formula & symmetry & system & functional & remark & volume per atom [Å³ per atom] & expt. \\
\hline
BaAs$_{2}$O$_{6}$ & C2/c, #15 & +0.75% uniaxial strain parallel to [001] & SevenNet-0+D3(BJ) (machine-learned potential) & - & 14.4 & - \\
MgGeSbAs & Ama2, #40 & C2 chemical order, 58% hetero-pairs & r2SCAN & - & 28.2 & - \\
PdTa$_{2}$O$_{6}$ & P4$_{2}$/mnm, #136 & - & r2SCAN & - & 12.0 & - \\
Al$_{4}$BAs$_{4}$Sb & R3m, #160 & - & r2SCAN & - & 22.4 & - \\
La$_{3}$SnN$_{2}$ & I4/mmm, #139 & - & r2SCAN & - & 24.6 & - \\
SnTeS$_{4}$ & P$\bar{1}$, #2 & +1% isotropic strain within the (100) plane & rev-vdW-DF2 & - & 24.3 & - \\
ordered Ga$_{0.75}$Al$_{0.125}$In$_{0.125}$As$_{0.875}$Sb$_{0.125}$ & Cm, #8 & -1% uniaxial strain parallel to [001] & PBEsol & - & 24.1 & - \\
A15 Nb$_{3}$Si & - & +2.4% uniaxial strain parallel to [001] & r2SCAN & - & 16.7 & unstrained Nb3Si (Pm-3m): volume = 18.79 Å³/atom (diffraction) \\
PdAuIn$_{2}$ & P$\bar{3}$m1, #164 & - & TM & - & 20.9 & - \\
CdZn$_{2}$STe$_{2}$ & C222, #21 & +1% isotropic strain within the (001) plane & MACE-MPA-0 (machine-learned potential) & - & 25.6 & - \\
MgTaCu$_{4}$ & F$\bar{4}$3m, #216 & -0.75% isotropic strain within the (001) plane & EAM (force field) & - & 14.4 & - \\
CaPb$_{2}$Te$_{3}$ & Immm, #71 & - & PBEsol & - & 32.9 & - \\
D03 Ni$_{3}$Sn & - & - & r²SCAN-L & - & 12.8 & volume = 13.37 Å³/atom (diffraction) \\
CsKNa2Mg4Bi4 & I4mm & - & r2SCAN & - & 34.3 & - \\
Sr2MnWO6 & P21/c, #14 & - & HSE06 & not the ground state & 12.9 & volume = 12.92 Å³/atom (diffraction) \\
C$_{4}$H$_{9}$Cl$_{2}$F$_{3}$O$_{3}$PSeSb & P2$_{1}$/c, #14 & - & r²SCAN+D3(BJ) & - & 14.0 & - \\
CuMoFe$_{2}$Pt$_{4}$ & P4/mmm, #123 & -0.75% isotropic strain within the (001) plane & EAM (force field) & - & 13.5 & - \\
BeCu4S5 & R3m & - & MACE-MPA-0 (machine-learned potential) & - & 17.3 & - \\
Ba$_{2}$PbBi$_{2}$ & Ibam, #72 & - & r2SCAN & - & 43.6 & - \\
AlBiS & Cmc2$_{1}$, #36 & - & SOGGA & - & 26.4 & - \\
MoTiSe$_{4}$ & Cmmm, #65 & - & PET-MAD-S 1.6 (machine-learned potential) & - & 22.3 & - \\
ordered Hg$_{0.75}$Zn$_{0.25}$S$_{0.5}$Se$_{0.5}$ & P3m1, #156 & - & PBEsol & - & 25.6 & - \\
Hg2Cd3SSe4 & R3m & - & r2SCAN & - & 28.5 & - \\
Fe$_{5}$Al$_{3}$ & Cmmm, #65 & - & PET-OMat-S (machine-learned potential) & - & 11.6 & - \\
Hf$_{5}$Mn$_{4}$Cu & P4/mmm, #123 & - & r2SCAN & doubtful & 17.7 & - \\
Ta$_{2}$FeSi$_{2}$ & P4/mbm, #127 & - & TM & - & 14.0 & - \\
AgBC4N4 & P-43m & +0.8% uniaxial strain along [001] & PBEsol & - & 18.4 & - \\
SrP$_{6}$ & Fddd, #70 & under 1 GPa pressure & SOGGA & - & 18.8 & - \\
CrP$_{2}$Se$_{6}$ & R3, #146 & - & r²SCAN+rVV10 & - & 24.3 & - \\
Zr4PdNi & I422 & - & optB88-vdW & - & 19.2 & - \\
BaZn$_{2}$Si & P6$_{3}$/mmc, #194 & - & r2SCAN & - & 23.5 & - \\
LiCuSnTe3 & P21/m & - & PET-OMAD-S (machine-learned potential) & - & 26.0 & - \\